At the MN15-L level, Cd2SnSe3S [Cm, #8] (+3.6% uniaxial strain along [001]) shows a calculated smallest direct gap of 1.776 eV.

At the GW (G0W0 from r2SCAN) level, Bi3SbSe2Te4 [Pm, #6] shows a calculated smallest direct gap of 0.557 eV.

At the HSEsol level, K3Ag2AuAs2 [C2/m] (+1.2% biaxial strain in the (001) plane) shows a calculated smallest direct gap of 1.555 eV.

At the HSE level, CdHgSn2S4 [I-42m] shows a calculated smallest direct gap of 1.195 eV.

According to HSE06@PBE, BaAl2ZrO6 [P4/mmm, #123] has a calculated smallest direct gap of 4.061 eV.

According to r2SCAN+D3(BJ), N [P63/mmc] (+2% biaxial strain in the (0001) plane) has a calculated smallest direct gap of 7.545 eV. Measurements on N2 (Pa-3) find an optical gap of 8.5 eV (film, 6 K, VUV absorption).

At the rSCAN level, K2Ca2SbBi [P4mm] shows a calculated smallest direct gap of 1.730 eV.

At the r²SCAN level, Sr4Ca2SnGeTe8 [C2/m] shows a calculated smallest direct gap of 1.957 eV.

At the HSE06+D3 level, As4Se5 [P21/m] (on the lattice of As4S5) shows a calculated smallest direct gap of 2.162 eV.

At the GGA-PBEsol level, Cu3NbS3Se [R3m, #160] shows a calculated smallest direct gap of 2.010 eV.

At the PBEsol+D3(BJ) level, Al2In4SbPAs4 [Cm, #8] shows a calculated smallest direct gap of 0.197 eV.

At the MS-B86bl level, Te [P3121] (+1.8% shear strain between [11-20] and [1-100]) (remark: doubtful: the gap is so narrow that the bands may be crossed or inverted) shows a calculated smallest direct gap of 0.152 eV. Measurements on unstrained Te (P3121) find a band gap of 0.33 eV (0 K).

According to B3LYP, TlS (thallium monosulfide) [I4/mcm, #140] (on the lattice of TlSe) has a calculated smallest direct gap of 2.132 eV. When unstrained TlS (α-NaFeO2 type, R-3m) is measured, the optical gap is 1.0 eV (normal conditions, approximate, optical absorption).

According to GGA-PBEsol, Rb3SbBr6 [Fm-3m, #225] (at 1.5 GPa) has a calculated smallest direct gap of 2.714 eV.

At the r2SCAN+D3(BJ) level, Ga3Se2S [P3m1] shows a calculated smallest direct gap of 1.451 eV.

At the HSE level, SnO [Pca21] (+3% uniaxial strain along [100], other dimensions held) shows a calculated smallest direct gap of 2.474 eV, a hole mass (harmonic mean over directions) of 0.770 m_e and a median energy of the optical transitions of 5.068 eV. Experiment gives unstrained SnO (P4/nmm) a smallest direct gap of 2.5 eV.